Simulation summary

At the r²SCAN+rVV10 level, PtO2 (platinum oxide) (R-3m) shows a calculated band gap E_g of 1.6 eV. In the lab, PtO2 (P-3m1) shows a band gap of 1.3 eV (film, optical).
According to r²SCAN+U, MgMn5O9F (P1) has a total magnetic moment per atom of 0.6 μB/atom.
At the r²SCAN+rVV10 level, Laves phase CsBi2 (Fd-3m) shows a mean atoms-in-molecules (AIM) charge on Cs of 0.66 e and a mean atoms-in-molecules (AIM) charge on Bi of -0.33 e.
According to r2SCAN, ZrTi2C2 (zirconium titanium carbide) (R-3m) has a color coordinate L* of 72, a color coordinate a* of 0.00, a CIELAB b* of 1 and a C* (CIELAB color) of 1.
According to HSE06, CuVO(SeO3)2 (P2_1/c) has a calculated E_g^dir of 2.90 eV.
According to r2SCAN, CsBe2ScF8 (R-3) has a volume of 15 Å^3/atom.
At the r2SCAN level, MgZn2Ga7 intermetallic (Cmmm) shows an energy width ΔE of the hyperbolic window of 0.00 eV and an average interband ε₂ between 800 and 2500 nm of 65.
According to r2SCAN, K2MgRh2O6 (potassium magnesium rhodium oxide) (R-3) has a nearest-neighbour bond length d(Rh–O) of 2.01 Å, a nearest-neighbour bond length d(Mg–O) of 2.09 Å and a nearest-neighbour bond length d(K–O) of 2.69 Å.